With DFT (PBEsol), we obtain for YbPdPb in P-62m, #189 a computed band gap of 0.00 eV. With OFR2, we obtain for neutral antisite Au on the Si sublattice (Au(Si)) in YAuSi in P63/mmc, #194 (24-atom simulation cell) a density of states within about 0.4 eV of the Fermi level of 0.470 states/eV per atom. With DFT (PBEsol), we obtain for Ag substituting for Zn in Sr4Zn2AlSi5 in P-6m2 (1 in 6) (remark: doubtful: the cells may differ in a second way, such as a distortion that only some of them made, so their differences needn't come from the stated change) a density of states within about 0.4 eV of the Fermi level of 0.410 states/eV per atom. With r²SCAN+SOC, we obtain for Cu3Sn in P63/mmc, #194 a density of states within about 0.4 eV of the Fermi level of 0.255 states/eV per atom. In experiments on undoped HgO (Pnma), the band gap is 1.9 eV (powder). Calculations on a substitutional Bi impurity at the Hg site (Bi(Hg)) in montroydite (mercuric oxide) in Pnma, #62 (12.5% Bi doping) with DFT-LDA yield a computed widest gap near the Fermi level of 0.894 eV and a computed gap between filled and empty levels of 0.000 eV. With DFT (PBEsol), we obtain for a neutral Ni vacancy (next to 8 Cu and 4 Ni) in Ni3Cu4 in I4/mmm (35-atom cell, Ni-rich) a formation energy of 1.28 eV. With r²SCAN+rVV10, we obtain for a neutral missing Fe atom (v(Fe)) (site 3 of 3) in Fe7Ga in I4/mmm, #139 (Ga-rich environment, 32 atoms per supercell) (remark: doubtful: it includes the strain energy of another functional's geometry) a formation energy of 1.84 eV. With r²SCAN+SOC, we obtain for the (100) surface of ScPt2Si2 in P4/nmm (9.7 Å film) a work function of 4.54 eV. Calculations on PdAu4 in I4/m, #87 with EAM (force field) yield a bulk modulus of 172 GPa. With hybrid DFT (HSE06), we obtain for ordered Ga0.2Al0.8As in I-4m2, #119 a lattice constant a of 4.021 Å, a lattice constant c of 28.37 Å, a density of 3.997 g/cm³, a mean distance to the nearest neighbour of 2.460 Å and a shortest distance between two atoms of 2.458 Å. Calculations on CsCuCdS2 in Cmme, #67 with r²SCAN+rVV10 (remark: doubtful) yield an electron effective mass of 0.41 m_e. Calculations on the (100) face of Mg8Pd2Sn3 in Cmmm, #65 (13.0 Å slab) with DFT (r2SCAN) yield a surface energy of 0.56 J/m2. Calculations on ordered Sc0.625Al0.375N in P-4, #81 with hybrid DFT (HSE06) yield a computed widest gap near the Fermi level of 3.699 eV and a computed gap between filled and empty levels of 3.699 eV. With DFT (PBEsol), we obtain for La2MnAuN in P4/mmm, #123 a bulk modulus of 106 GPa. With SCAN+rVV10, we obtain for the (001) face of wolframite-type gallium tantalate in P2/c, #13 (5.0 Å slab) a computed smallest direct gap of 3.431 eV. With hybrid DFT (HSE06), we obtain for the (010) face of ordered Cd0.75Zn0.25S0.75Se0.25 in Cm, #8 (4.1 Å slab) a computed smallest direct gap of 3.407 eV.